1. Mg2CdZnO4 in P3m1: GW (G₀W₀@PBE) calculated smallest direct gap 1.765 eV
2. Al3 In2 N8 Y3 in Pm, No. 6: r2SCAN meta-GGA (remark: doubtful: it includes the strain energy of another functional's geometry) formation energy -1.2 eV per atom
3. infinite-layer CaFeO2 in P4/mmm, No. 123: LAK density of states within about 0.2 eV of the Fermi level 0.256 states/eV per atom, mean Fermi velocity 4.054 10⁵ m/s, spin polarisation near the Fermi level -62.75 %, largest spin moment on one atom 3.428 μB
4. Tl3AsSe3 in R3m: HSE06@PBE calculated band gap 1.2 eV; vs expt.: band gap = 1.3 eV
5. Sb3AsSe3 in R3m, -1.2% uniaxial strain along [1-100]: DFT-LDA (remark: doubtful) hole mass (harmonic mean over directions) 0.682 m_e
6. Al1 C1 Ga1 in F-43m, No. 216: optB88-vdW formation energy 0.9 eV per atom
7. Ag1 Li1 Nb1 O6 Ta1 in R3, No. 146, +2% uniaxial strain parallel to [0001]: GGA-PBEsol calculated band gap 2.2 eV
8. CrPt2Si3 in Pmc21: GGA-PBE formation energy -0.5 eV per atom
9. La2 Mn6 O13 Sr4 in Fmmm, No. 69: PBE+U lattice constant a 7.920 Å, lattice constant b 8.318 Å, lattice constant c 23.41 Å
10. Al3 O6 Sc1 in R3, No. 146, +2.4% uniaxial strain parallel to [0001]: HSE03 calculated smallest direct gap 7.117 eV
11. Ba1 O6 Sc2 Zr1 in P4/mmm, No. 123, at the lattice parameters of BaAl2ZrO6: r2SCAN meta-GGA (remark: doubtful) hole mass (harmonic mean over directions) 0.879 m_e
12. ordered ZnSe0.5Te0.5 in P3m1, No. 156: revPBE electron effective mass 0.09 electron masses
13. Cu1 O1 in P42/mmc, No. 131, (001) in-plane biaxial strain of +3%, no out-of-plane cell relaxation: PBEsol+D3(BJ) density of states within about 0.2 eV of the Fermi level 0.554 states/eV per atom, mean Fermi velocity 3.026 10⁵ m/s
14. Fe in Fm-3m, No. 225: DFT-LDA (remark: doubtful) energy relative to the bcc structure -99.29 meV/atom
15. Al2 Ga1 In2 P5 in Cm, No. 8, (100) in-plane biaxial strain of +2.25%: GFN1-xTB (tight binding) energy relative to the unstrained cell 8.976 meV/atom, mean in-plane stress, positive in tension 2.682 GPa
16. WMo2ReS8 in Pmm2, +2.4% uniaxial strain along [010]: GGA-PBE density of states within about 0.4 eV of the Fermi level 0.236 states/eV per atom
17. In2CeAs2 in P-3m1: PW91 largest spin moment on one atom 0.000 μB
18. Hf1 Mo2 Te8 W1 in Pm, No. 6: PBE+D3(BJ) volume 25 Å³ per atom
19. Hg2 Mg1 Te3 in I-4m2, No. 119, -0.8% uniaxial strain parallel to [110]: GGA-PBEsol (remark: doubtful: the gap is so narrow that the bands may be crossed or inverted) calculated band gap 0.1 eV
20. nitratine (NaNO3), (0001) in-plane biaxial strain of -1.2%: GLLB-SC calculated smallest direct gap 5.868 eV
21. ordered Cd0.5Zn0.5S in P3m1, No. 156, (11-20) in-plane biaxial strain of -3%: GGA-PBEsol strain normal to the (11-20) plane 3.480 %
22. Ag7 Pd1 in Pmm2, No. 25: MACE-MPA-0 (machine-learned potential) bulk modulus 88 GPa
23. TiMoSi4 in Cmme: r2SCAN meta-GGA calculated band gap 0.0 eV
24. Pb1 Te2 Zn1 in P3m1, No. 156: rev-vdW-DF2 electron effective mass 0.30 electron masses
25. C5 Mo2 Nb1 Ta2 in I4/mmm, No. 139: r2SCAN meta-GGA density of states within about 0.2 eV of the Fermi level 0.385 states/eV per atom
26. 4H-SiC in P63mc, No. 186, (0001) in-plane biaxial strain of +1.5%: Tersoff (force field) volume 10 Å³ per atom; vs expt.: unstrained SiC (51-layer polytype, R3m): volume = 10.34 Å³/atom (diffraction)
27. Co3 Ge1 Na3 O8 in P2/m, No. 10: GGA-PBEsol formation energy -1.5 eV per atom
28. Ga1 Te1, nanosheet, strained +1.6% along both in-plane axes: GGA-PBE hole mass (harmonic mean over directions) 1.535 m_e, energy relative to the unstrained cell 3.515 meV/atom, mean in-plane stress, positive in tension 1.026 N/m
29. As7 Sb1 in Pm, No. 6, (100) in-plane biaxial strain of +1.5%, no out-of-plane cell relaxation: PBE+D3(BJ) density of states within about 0.2 eV of the Fermi level 0.098 states/eV per atom, energy relative to the unstrained cell 3.684 meV/atom, mean in-plane stress, positive in tension 1.698 GPa
30. Al1 Ga1 In1 P3 in Imm2, No. 44: GFN1-xTB (tight binding) lowest optical phonon at the zone centre (negative if imaginary) 66.51 cm⁻¹
31. Ag2 As2 Hg1 S6 Zn1 in P1, No. 1: DFT-LDA volume 20 Å³ per atom
32. Nb1 O2 in I41/amd, No. 141: GGA-PBEsol lattice constant a 4.001 Å, lattice constant c 8.713 Å, density 5.948 g/cm³, mean distance to the nearest neighbour 2.001 Å; vs expt.: Nb1 O2 (I41/a): density = 5.9 g/cm³ (X-ray)